HSE06 with independent particles predicts that monoclinic Mo2O7Zn in P2_1 has a Abbe number on HSE06's bands of 25.0, an electronic permittivity by independent particles on HSE06's bands of 3.38 and an absorption coefficient at 193 nm on HSE06's bands of 70.01 per μm. HSE06 with independent particles gives trigonal ordered Ga0.5Al0.5N in P3m1 a Abbe number on HSE06's bands of 35.9 and an electronic permittivity by independent particles on HSE06's bands of 4.31. In the lab, Ga0.5Al0.5N (alloy, P63mc) shows an electronic permittivity of 4.4 (film, in the basal plane, infrared ellipsometry). HSE06 with independent particles gives tetragonal BaFeLaO4 in I4mm a Abbe number on HSE06's bands of 24.8, an electronic permittivity by independent particles on HSE06's bands of 4.29 and an absorption coefficient at 193 nm on HSE06's bands of 34.42 per μm. HSE06 with independent particles gives tetragonal F6KRb2Sc in I4/m a Abbe number on HSE06's bands of 96.4, an electronic permittivity by independent particles on HSE06's bands of 2.03 and an absorption coefficient at 193 nm on HSE06's bands of 0 per μm.